Simulation summary

| Crystal | Space group | System | Theory | Remark | Result | observed |
|---|---|---|---|---|---|---|
| TiSnO4 | I41md | - | MACE-MPA-0+D3(BJ) (machine-learned potential) | - | enthalpy of formation -2.54 eV atom⁻¹ | - |
| B3PAsSb | Cm | - | PET-OMAD-S (machine-learned potential) | - | enthalpy of formation 0.01 eV atom⁻¹ | - |
| PbMg3SSe3 | Pmm2 | - | DFT-r2SCAN | - | enthalpy of formation -1.22 eV atom⁻¹ | - |
| AgGaSe2 | P-4m2 | [110] axis strained uniaxially by +2.4% | DFT-PBEsol | - | V/N 24.4 A^3/atom | unstrained AgGaSe2 (I-42d): volume = 24.26 Å³/atom (diffraction) |
| ordered Ti0.5Zr0.5In0.5Ga0.5 | P4mm | - | SevenNet-l3i5 (machine-learned potential) | doubtful: it relaxed to a cell whose proportions differ from the given one's by over 8% | bulk modulus K 96 GPa | - |
| Sc4C2SSe | P-6m2 | - | DFT-PBEsol | - | enthalpy of formation -1.33 eV atom⁻¹ | - |
| BeHg3S4 | P-43m | - | DFT-PBEsol | - | lowest zone-center optical phonon frequency (negative if imaginary) 26.10 cm-1; extraordinary minus ordinary refractive index 0.000 | - |
| antiperovskite Ca3SnO | - | biaxially strained by +1.5% in the (111) plane | rev-vdW-DF2 | - | lowest zone-center optical phonon frequency (negative if imaginary) 103.8 cm-1 | - |
| MoAgNi2 | I4/mmm | - | DFT-r2SCAN | - | V/N 13.2 A^3/atom | - |
| GeSi2N4 | Fd-3m | at 2.5 GPa | DFT-PBEsol | - | lowest zone-center optical phonon frequency (negative if imaginary) 260.4 cm-1; lattice thermal conductivity at 300 K, averaged over x, y and z 96.15 W m⁻¹ K⁻¹; isotopically pure lattice thermal conductivity κ_pure at 300 K, averaged over x, y and z 106.2 W m⁻¹ K⁻¹ | - |
| NaSbSe2 | R-3m | - | HSE12s | - | V/N 25.7 A^3/atom | - |
| Li2PtIn | F-43m | - | rSCAN | - | electronic density of states near the Fermi level (within about 0.2 eV) 0.340 states/eV per atom; average electron speed at the Fermi level 9.228 10⁵ m/s | - |
| D03 Fe3Ge | - | [111] axis strained uniaxially by -2.4% | DFT-r2SCAN | - | electronic density of states near the Fermi level (within about 0.2 eV) 0.751 states/eV per atom; average electron speed at the Fermi level 3.638 10⁵ m/s; degree of spin polarisation around E_F -49.33 %; max. atomic spin moment m_s 2.704 μB; energy relative to the unstrained structure 5.089 meV atom⁻¹; uniaxial normal stress (compression negative) -6.227 GPa | unstrained Fe3Ge (Pm-3m): ordered moment = 2.2 μB (for Fe, by magnetisation measurements) |
| YSc2InN4 | P4/mmm | - | DFT-PBEsol | doubtful: two programs disagree under PBEsol | lowest zone-center optical phonon frequency (negative if imaginary) -93.79 cm-1 | - |
| InAl2BN4 | P-42m | - | CHGNet 0.3.0 (machine-learned potential) | - | V/N 10.5 A^3/atom | - |
| ordered Hg0.25Cd0.75Se | P-43m | in the HgZn3Se4 lattice | DFT-r2SCAN | - | lowest zone-center optical phonon frequency (negative if imaginary) -43.16 cm-1 | - |
| La4Ga2O | I4/mmm | - | DFT-HSE06 | - | V/N 27.9 A^3/atom | - |
| CaPbZr2O6 | Imm2 | - | r2SCAN+rVV10 | - | enthalpy of formation -3.19 eV atom⁻¹ | - |
| SnGe3Se8 | P-4 | - | DFT-PBEsol | - | m_e* 0.35 m_0 | - |
| SnSi2Ge3 | Cm | biaxially strained by +1% in the (001) plane | DFT-r2SCAN | without LO-TO splitting | highest Γ-point phonon frequency 451 cm-1 | - |
| Cd2SiS4 | I-42m | [100] axis strained uniaxially by +3% | DFT-HSE06 | - | calculated minimum vertical band gap 3.520 eV | - |
| Li3SbS4 | I-42m | - | r2SCAN+D3(BJ)-ATM | without LO-TO splitting | highest Γ-point phonon frequency 397 cm-1 | - |
| HfPt2S4Se2 | P-3m1 | - | BEEF-vdW | doubtful: it relaxed to a cell whose proportions differ from the given one's by over 8% | enthalpy of formation -0.78 eV atom⁻¹ | - |
| ScMnNiRh | Pmmm | - | DFT-PBEsol | - | V/N 14.0 A^3/atom | - |
| Tl2MgGeS4 | I-42m | - | DFT-PBEsol | - | bulk modulus K 34 GPa | - |
| GeTa3C3Sn | Amm2 | - | DFT-PBEsol | - | enthalpy of formation 0.39 eV atom⁻¹ | - |
| ordered CdBeS1.5Se0.5 | R3m | - | GW (G₀W₀@PBE) | - | calculated minimum vertical band gap 2.643 eV | - |
| AgCuAl2O4 | P-6m2 | - | DFT-PBEsol | - | enthalpy of formation -2.07 eV atom⁻¹ | - |
| AuCu2Zn | P4/mmm | - | HISS | - | calculated energy gap 0.00 eV | - |
| MgSc2Ag | Fm-3m | - | DFT-PBEsol | - | lowest zone-center optical phonon frequency (negative if imaginary) 95.98 cm-1; e-ph coupling constant 0.447; mean free path l_e of conduction electrons at 300 K 3.275 nm | - |
| Cu2ZnCl4 | P-42m | - | DFT-PBEsol | - | elastic stiffness c33 39.85 GPa; elastic stiffness c44 18.83 GPa; maximum phonon frequency at Γ (simulation cell) 283.2 cm-1; VRH Poisson's ratio 0.328; isotropic aggregate V_P 3.440 km s⁻¹; aggregate shear-wave velocity V_S 1.739 km s⁻¹ | - |
| ScNbFe4 | F-43m | - | DFT-PBEsol | - | bulk modulus K 182 GPa | - |